DFT results

We ran r²SCAN on Nb (space group Im-3m) and found that its second-order elastic constant C33 is 253 GPa, its second-order elastic constant C44 is 12.1 GPa and its second-order elastic constant C66 is 12.1 GPa. When Nb (Im-3m) is measured, the C44 is 28.5 GPa (300 K).

When In1 Li1 (space group Fd-3m) is calculated with r2SCAN+D3, the ΔHf is -0.4 eV per atom.

When β-K3AlF6 is calculated with vdW-DF2, the unit cell dimension a is 13.489 Å and the lattice constant c is 8.735 Å.

When CsLu7S11 (space group Cmce) is calculated with BLYP, the V/N is 27 Å³/atom. When it is measured, the volume is 25.13 Å³/atom (293 K, diffraction).

We ran r2SCAN0 on B4 Ce1 (space group P4/mbm) and found that its magnetic moment per atom is 0.2 μB per atom.

We ran optB86b-vdW on Ba3Er2P4S16 (space group Pbcn) and found that its unit cell dimension a is 19.001 Å, its unit-cell parameter b is 10.200 Å and its lattice constant c is 12.548 Å. In the lab, it shows a = 19.078, b = 10.241, c = 12.568 Å (293 K, diffraction, on the paper's own axes).

We ran MS2 on beta-FeSO4 and found that its V/N is 12 Å³/atom. In the lab, it shows a volume of 11.81 Å³/atom (293 K, diffraction).

We ran HSE on B4 W1 (space group P63/mmc) and found that its V/N is 8 Å³/atom.

When Hf5 Sn3 (space group P63/mcm) is calculated with r2SCAN+D4, the V/N is 22 Å³/atom. In the lab, Hf5 Sn3 (P63/mcm) shows a volume of 22.19 Å³/atom (diffraction).

We ran r2SCAN+rVV10 on bcc Fe (space group Im-3m) and found that its μ_spin(Fe) is 2.80 μB. In the lab, it shows an ordered moment of 2.18 μB (for Fe, spin moment, 3d plus 4s, neutron diffraction).

When Gd3Ga5O12 (space group Ia-3d) is calculated with r2SCAN+rVV10, the bulk elastic modulus is 179 GPa. Experimentally, Gd3Ga5O12 (Ia-3d) has a bulk modulus of 168 GPa (garnet, single crystal, from measured elastic constants, Brillouin scattering).

We ran SCAN on spinel HgCr2S4 and found that its V/N is 19 Å³/atom.

When Na2 O3 Si1 (space group Cmc21) is calculated with vdW-DF3-opt2, the unit cell dimension a is 10.549 Å, the unit-cell parameter b is 6.083 Å and the lattice constant c is 4.816 Å. In experiments on Na2 O3 Si1 (Cmc21), a = 10.43, b = 6.02, c = 4.81 Å (diffraction, on the paper's own axes).

We ran GGA-PBEsol on rhodochrosite (MnCO3) (space group R-3c) and found that its V/N is 10 Å³/atom. As measured, MnCO3 (R-3c) has a volume of 10.29 Å³/atom (295 K, diffraction).

When B6 La1 (space group Pm-3m) is calculated with revPBE+D3, the V/N is 10 Å³/atom. As measured, it has a volume of 10.26 Å³/atom (diffraction).

When Cs1 Te3 Tm1 Zn1 (space group Cmcm) is calculated with revPBE, the V/N is 39 Å³/atom. Experiment gives it a volume of 34.86 Å³/atom (153 K, diffraction).